Computed values

formula; symmetry; system; theory; remark; formation energy per atom [eV per atom]; expt.
monoclinic AgCo; P2₁/m, #11; -; MACE-MPA-0 (machine-learned potential); doubtful; 0.37; -
RnF3; P21/c; -; PET-MAD-S 1.6+D3(BJ) (machine-learned potential); -; -0.84; -
Ni5FeCo4; P4/mmm; -; SevenNet-l3i5 (machine-learned potential); -; 0.08; -
tetragonal Sn₂HgLu; P4/nmm, #129; -; GGA-PBEsol; -; -0.43; -
monoclinic C₁₀H₁₀Br₆IN₂P; C2/m, #12; -; PET-MAD-S 1.6+D3(BJ) (machine-learned potential); -; -0.16; -
rock-salt ScSb; Fm-3m; -; RPA@r2SCAN; -; -1.05; formation enthalpy -224 kJ/mol (298 K, direct synthesis calorimetry)
tetragonal Ru₄Ti₃; I4/mmm, #139; -; AM05; -; -0.23; -
tetragonal Ni₄Ag₅; I4/mmm, #139; -; r²SCAN; -; 0.11; -
monoclinic Ga₄InSb₅; Cm, #8; -; r²SCAN; -; -0.23; -
orthorhombic Ru₅IrTaTi; Pmm2, #25; -; DFT-LDA; doubtful: it includes the strain energy of another functional's geometry; -0.27; -
trigonal Nb₃TiSi₂Sn₂; P3̄m1, #164; ordered P3̄m1 structure with 5% unlike-atom pairs; AM05; doubtful: it includes the strain energy of another functional's geometry; -0.30; -
orthorhombic SnS; Pmn2₁, #31; -; rev-vdW-DF2; -; -0.57; SnS (Pnma): formation enthalpy -100 kJ/mol (298 K)
tetragonal Cu₃W; I4/mmm, #139; -; WC; doubtful: it includes the strain energy of another functional's geometry; 0.42; -
tetragonal CuCa₂LiO₄; P4/mmm, #123; -; N12; -; -1.93; -
Ni5Cu7; Cmmm; -; SevenNet-l3i5 (machine-learned potential); -; 0.00; -
tetragonal AuAg₉; P4/m, #83; -; r²SCAN; -; -0.03; -
rhombohedral VBiF₆; R3̄, #148; -; r²SCAN; doubtful: it relaxed to a cell whose proportions differ from the given one's by over 8%; -2.90; -
orthorhombic Ge₄SPoTe₂; Fmm2, #42; -; vdW-DF-cx; -; -0.15; -
monoclinic C₆H₄Br₂O₂Te; Pc, #7; -; r2SCAN+rVV10; doubtful: it includes the strain energy of another functional's geometry; -0.10; -
rhombohedral NiSrH₆; R3̄m, #166; -; HSE; -; -0.30; -
monoclinic Sb₇O₅F₁₁; C2, #5; -; SevenNet-l3i5 (machine-learned potential); -; -2.02; -
monoclinic CdMgSn₂Pb₂Te₆; C2, #5; -; HSE; doubtful: it includes the strain energy of another functional's geometry; -0.45; -
rhombohedral Sn₂Fe₃; R3̄m, #166; -; MS0; doubtful: it includes the strain energy of another functional's geometry; -0.07; -
rhombohedral ZnCr₂C; R3̄m, #166; -; GGA-PBEsol; -; -0.06; -
tetragonal Sn₃Cu₃Ag; I4mm, #107; -; optB88-vdW; doubtful: it includes the strain energy of another functional's geometry; 0.12; -
tetragonal Ga₂ZnIr₂Co₂Cr; P4mm, #99; -; r²SCAN; -; -0.24; -
MoPt5; P-62m; -; GGA-PBEsol; -; -0.19; -
trigonal Ga₃B₃As₄Bi₂; P3m1, #156; -; GGA-PBEsol; -; 0.19; -
tetragonal AlPd₃Mn₂; P4mm, #99; -; GGA-PBEsol; -; -0.26; -
hexagonal AlY₂BN₄; P6̄m2, #187; -; DFT-LDA; doubtful: it includes the strain energy of another functional's geometry; -0.68; -
tetragonal NiRu₂W₃; P4/mmm, #123; -; GGA-PBEsol; -; 0.07; -
tetragonal LaMg₄Ge₃; P4/mmm, #123; -; PET-OMat-S (machine-learned potential); -; -0.42; -